Calculated properties

Formula & Space group & Case & experimental value & Method & Result \\
\hline
Rh6LiSiP3 & No. 187 & - & - & r2SCAN & enthalpy of formation -0.85 eV per atom \\
AuRbBr3 & No. 12 & - & - & HSE06 & calculated band-gap energy 0.76 eV \\
RbK4Cl5 & Pmmn & - & - & r²SCAN+rVV10 & cell volume per atom 33.7 Å^3/atom \\
TiCrFe4Si2 & I41/amd & - & - & PBE & magnetization M 0.00 μB per atom \\
Li5BiS4 & R-3m & - & - & r²SCAN+rVV10 & cell volume per atom 18.3 Å^3/atom \\
Ti3O4 & Fd-3m & - & - & r2SCAN & largest local moment 0.80 μB; magnetization 0.00 T; absolute value of the spin polarization at E_F 0.0 %; min(E_non-FM) − E_FM -62 meV per magnetic atom \\
LiB3O5 & No. 38 & - & LiB3O5 (Pna21): volume = 8.98 Å³/atom (173 K, diffraction) & r²SCANh & cell volume per atom 10.0 Å^3/atom \\
CuRb2Sb & No. 63 & - & - & r²SCAN+rVV10 & enthalpy of formation -0.38 eV per atom \\
Sn3Sr3RbCl13 & No. 146 & - & - & HSEsol & calculated direct band gap 4.46 eV; calculated SOC-corrected band gap 4.33 eV; volumetric mass density 3.27 g cm⁻³; signed distance to the hull of all other phases (positive above) 44 meV per atom \\
AcOI & No. 62 & - & - & PBE & magnetization M 0.00 μB per atom \\
Ag3K3Sb2 & No. 166 & - & - & HSE06 & calculated direct band gap 1.66 eV \\
BaIn2O4 & Fd-3m & - & - & r²SCAN+rVV10 & bulk modulus B 125 GPa \\
Na2MnN2 & P-3m1 & - & - & r²SCAN+rVV10 & volumetric mass density 3.12 g cm⁻³; atomization energy per atom 3.30 eV per atom; D(E_F) 0.259 per eV per atom \\
LuCuTe2 & P63mc & - & - & r2SCAN & cell volume per atom 27.4 Å^3/atom \\
Fe2BaTe3 & No. 6 & - & - & r²SCAN+rVV10 & largest local moment 3.19 μB; magnetization 0.00 T; min(E_non-FM) − E_FM -128 meV per magnetic atom \\
Bi4SnZrCs4 & No. 23 & - & - & HSE06 & magnetization M 0.00 μB per atom \\
ZrBr2 & No. 31 & - & - & r²SCAN+rVV10 & magnetization M 0.00 μB per atom \\
FeKTe2 & No. 12 & - & - & r2SCAN & min(E_non-FM) − E_FM -361 meV per magnetic atom \\
LiSi2N3 & No. 36 & - & - & PBE & enthalpy of formation -1.12 eV per atom \\
CrBiF8 & No. 15 & - & - & r²SCAN+U & volumetric mass density 4.00 g cm⁻³; signed distance to the hull of all other phases (positive above) 68 meV per atom \\
CsCaCuC4 & I-4m2 & - & - & HSE06 & calculated band-gap energy 3.78 eV \\
SrF4 & No. 129 & - & - & HSE06 & calculated band-gap energy 4.59 eV \\
ZnAuPdZr & No. 216 & - & - & PBE & shear modulus 14 GPa; elastic modulus 40 GPa \\
NbUCsO6 & No. 14 & - & - & r²SCAN+rVV10 & shear modulus 20 GPa; elastic modulus 51 GPa \\
HfSr2GeO6 & No. 225 & - & - & HSE06 & calculated direct band gap 6.43 eV \\
Mg2CuGa3 & P63/mmc & - & - & r2SCAN & cell volume per atom 16.6 Å^3/atom \\
Cr3GeN & No. 113 & - & - & PBE & magnetization M 0.11 μB per atom \\
α-Fe2O3 & No. 167 & transition: Néel & Néel temperature = 950 K (hematite (α)) & r²SCAN linear response, Monte Carlo & AFM transition temperature T_N from linear-response J_ij 1041 K \\
Ni6ScLiC2 & No. 225 & - & - & PBE & volumetric mass density 6.38 g cm⁻³; signed distance to the hull of all other phases (positive above) 53 meV per atom; atomization energy per atom 5.15 eV per atom; D(E_F) 1.17 per eV per atom \\
Be3Fe & No. 221 & - & - & PBE & magnetization M 0.40 μB per atom \\
full-Heusler GaTaFe2 & - & - & - & PBE & enthalpy of formation -0.32 eV per atom \\
MgCaCs2F6 & No. 225 & - & - & r2SCAN & cell volume per atom 16.3 Å^3/atom \\